Calculated properties

formula	symmetry	system	method	remark	result	observed
ordered Sc0.75Al0.25N	C2/m	neutral missing scandium atom (VSc) (site 2 of 2), 32-atom cell, from the pure elements	DFT (PBE)	-	E_form 8.57 eV	-
ordered CdSe0.75Te0.25	Cm	-	PET-OMat-S (machine-learned potential)	-	volume 31.5 Å³/atom	-
SnSb2Te4	R-3m	sheet, 1 layer	rev-vdW-DF2	-	CBM depth below vacuum 4.44 eV	-
TaPO5	-	(100) film, about 10 Å thick (on the ordered crystal's own axes), with Se for the outermost O	DFT (PBE)	-	VBM depth below vacuum 5.34 eV	-
beta-cristobalite SiO2	I-42d	N substituting for O, 1 in 16	DFT (PBEsol)	-	total magnetization of the cell 1.001 μ_B; largest atomic spin magnetic moment 0.540 μ_B	-
LaNbO4	I41/a	(001) surface, 11.7 Å film	r2SCAN meta-GGA	-	CBM depth below vacuum 2.91 eV	-
B1 KF(001) surface	-	5.3 Å film	DFT-LDA	-	CBM depth below vacuum 1.02 eV	-
Al5PAs4	R3m	(11-20) surface, 8.0 Å film	DFT (PBEsol)	doubtful: it includes the strain energy of another functional's geometry	E_surf 0.87 J/m²	-
SnPtS2Se2	Pm	neutral Pt-on-Se antisite (next to 2 Pt and 1 Sn), 24-atom cell	r2SCAN+rVV10	-	mean radial displacement of the defect's first coordination shell (positive outward) -0.099 Å; maximum host-atom displacement 0.222 Å	-
theta-TaN(11-20) surface	P-6m2	8.8 Å film	MACE-MPA-0 (machine-learned potential)	-	E_surf 2.68 J/m²	-
Hf3S4Se2	P-3m1	neutral S vacancy (site 2 of 2), 36-atom cell, from the pure elements	PBE+D3(BJ)	-	E_form 4.32 eV	-
ZnSnN2	P-6m2	-	DFT-LDA	-	heat of formation -0.11 eV/atom	-
ordered Ge0.375Si0.625	Pm	-	DFT (PBE)	-	computed largest gap near EF 0.413 eV; computed HOMO-LUMO energy gap ΔEHL 0.413 eV	-
ordered In0.5Ga0.5Se	-	atomically thin sheet	PBEsol+D3	doubtful	CBM depth below vacuum 4.29 eV	-
Sr2TiSnO6	Fm-3m	-	PET-MAD-S 1.6 (machine-learned potential)	doubtful: the cell and its end members may not have kept one structure	alloy formation enthalpy from the Pm-3m parent compounds SrTiO3 and SrSnO3 -4.898 meV per atom	-
LaSO(110) surface	Cmce	5.4 Å film	BLYP+D3(BJ)	-	VBM depth below vacuum 3.50 eV	-
β-LiAg(110) surface	Pm-3m	9.0 Å film	DFT (PBE)	-	E_surf 0.61 J/m²	-
Mg6S4TeSe	P3	-	DFT (PBE)	-	computed band gap 2.76 eV	-
LaYO3	P3m1	-	HSE06@PBE	-	computed largest gap near EF 5.800 eV; computed HOMO-LUMO energy gap ΔEHL 5.800 eV	-
hexagonal WC	P-6m2	-	PW91	-	density of states within about 0.2 eV of the Fermi energy 0.147 states/eV per atom	-
InGaAlSb2As	Pm	-	r2SCAN meta-GGA	-	volume 28.8 Å³/atom	-
orthorhombic Sr2Si	Pnma	-	PBE+D3(BJ)	-	volume 32.2 Å³/atom	volume 33.35 Å³/atom (diffraction)
β-CsCl	-	-	DFT (PBE)	-	lattice parameter along the a axis 7.064 Å; crystal density 3.172 g/cm3; ⟨dNN⟩ 3.532 Å; minimum interatomic distance 3.532 Å	a = 7.034 Å (rock-salt), density 3.23 g/cm³ (halite type, high-temperature phase)
ZnSiO3	P-1	-	DFT (PBEsol)	-	lattice parameter along the a axis 2.877 Å; cell parameter along the b axis 5.426 Å; unit-cell edge length c 7.855 Å	-
SrAl2Si2	P-3m1	neutral silicon antisite on the aluminum site (SiAl), 30-atom cell	r2SCAN meta-GGA	-	mean radial displacement of the defect's first coordination shell (positive outward) -0.092 Å; maximum host-atom displacement 0.160 Å	-
D019 Ti3In	-	-	PET-OMAD-S (machine-learned potential)	-	heat of formation -0.17 eV/atom	-
KNa2Nb3O9	P3m1	-	MACE-MPA-0 (machine-learned potential)	-	volume 13.3 Å³/atom	-
CsBrF4	Immm	neutral Br vacancy (site 1 of 2), 24-atom cell	DFT (PBEsol)	-	mean radial displacement of the defect's first coordination shell (positive outward) -0.013 Å; maximum host-atom displacement 0.490 Å	-
AgNO2	Imm2	atomically thin sheet, 1 layer	r2SCAN+D3(BJ)	-	CBM depth below vacuum 5.06 eV	-
ordered WS1.25Se0.75	Pm	vanadium incorporated on the tungsten sublattice (site 3 of 4), 12.5% V	PBE+D3(BJ)	doubtful: the moment doesn't fit the electron count, so bands are partly filled on this k-mesh	total magnetization of the cell 0.658 μ_B; largest atomic spin magnetic moment 0.291 μ_B	-
NaO2(010) surface	Pnnm	8.3 Å film	r2SCAN meta-GGA	doubtful: it includes the strain energy of another functional's geometry	E_surf 0.42 J/m²	-
Al2Cu	Pmmm	neutral missing aluminum atom (VAl) (next to 8 Al and 4 Cu), 36-atom cell, Al-rich	PET-OMat-S (machine-learned potential)	-	E_form 0.50 eV	-